Calculated properties

Within DFT (LDA), zinc-blende MgSe in F-43m (-1.5% biaxial strain in the (001) plane) is found to have a strain energy of 1.584 meV atom⁻¹ and a mean in-plane stress σ∥ (positive = tensile) of -0.683 GPa. Sc6Ru4FeCo in P4/mmm (+2% uniaxial strain along [100]) was studied in DFT-r2SCAN, where its density of electronic states g(E) within roughly 0.4 eV on either side of the Fermi level equals 0.693 states/eV per atom, its spin polarisation in the vicinity of the Fermi level equals -30.82 % and its largest single-site spin moment (m_max) equals 2.708 μB. Pb3P2Se6 in P-3 (+2% uniaxial strain along [1-100]) was studied in DFT-HSE06, where its calculated min. direct gap equals 1.854 eV, its strain energy equals 0.846 meV atom⁻¹ and its uniaxial stress (+ tensile, − compressive) equals 0.467 GPa. Co3Si in P6_3/mmc was studied in BEEF-vdW, where its density of electronic states g(E) within roughly 0.2 eV on either side of the Fermi level equals 1.146 states/eV per atom. BaBiO3 in Pm-3m was studied in DFT-PBEsol, where its density ρ equals 7.917 g/cc, its mean distance to the closest neighbouring atom equals 2.359 angstrom, its lattice parameter a equals 4.357 angstrom and its minimum nearest-neighbour distance for Bi equals 2.178 angstrom. Experiment gives BaBiO3 (orthorhombic) a density of 7.88 g/cm³. Within rVV10, C4H3ClN2 in P2_1/c is found to have a density ρ of 1.670 g/cc, a mean distance to the closest neighbouring atom of 1.238 angstrom, a lattice parameter a of 6.039 angstrom, a lattice parameter b of 11.96 angstrom, a cell parameter along the c axis of 6.989 angstrom and a conventional unit cell angle β of 115.5 °. Within TPSS, CdSb2 in I4_122 is found to have a mean atomic volume of 32 Å^3/atom. ordered VS0.5Se1.5 in Pmm2 was studied in EV93, where its magnetization M equals 0.3 μ_B/atom. CsTiI3 in P6_3/mmc (-1% biaxial strain in the (10-10) plane) was studied in PBEsol+DMFT, where its calculated band gap Eg equals 0.0 eV. TiGe2O6 in P-31m (on the lattice of ZrGe2O6) was studied in DFT-r2SCAN (remark: doubtful), where its hole effective mass (harmonic mean over directions) equals 1.531 m_0. Within DFT-r2SCAN, tetragonal SrRuO3 in I4/mcm (at 1.5 GPa) is found to have a magnetization M of 0.4 μ_B/atom. Experiment gives SrRuO3 (orthorhombic perovskite, Pnma) at ambient pressure a saturation moment per atom of 0.32 μB (single crystal, magnetization). Within DFT-PBEsol, UCo5Si3 in P4/mmm (+2.25% biaxial strain in the (001) plane, other dimensions held) is found to have a spin polarisation in the vicinity of the Fermi level of 34.00 %, a strain energy of 3.748 meV atom⁻¹ and a mean in-plane stress σ∥ (positive = tensile) of 7.759 GPa. ZnAl2GeO6 in P-3m1 was studied in PBEsol+D3 (remark: doubtful: it includes the strain energy of another functional's geometry), where its E_f equals -2.2 eV atom⁻¹. Within DFT-HSE06, Ti4N3 in I4/mmm is found to have a density of electronic states g(E) within roughly 0.2 eV on either side of the Fermi level of 0.356 states/eV per atom. Within DFT (LDA), NpS in Pm-3m is found to have a density of electronic states g(E) within roughly 0.2 eV on either side of the Fermi level of 2.402 states/eV per atom, a ⟨vF⟩ of 1.774 10⁵ m/s, a spin polarisation in the vicinity of the Fermi level of 79.41 % and a largest single-site spin moment (m_max) of 3.835 μB. Experimentally, NpS (Fm-3m) has an ordered moment of 0.9 μB (for Np). NaNCO in Pm was studied in r2SCAN50, where its onset of the high-absorption region (α ≥ 10/μm) equals 9.540 eV, its R(589 nm) equals 4.276 %, its optical constant n at 589 nm equals 1.521, its extinction coefficient at 589 nm equals 0.000, its optical constant n at 193 nm equals 1.658 and its extinction coefficient at 193 nm equals 0.000.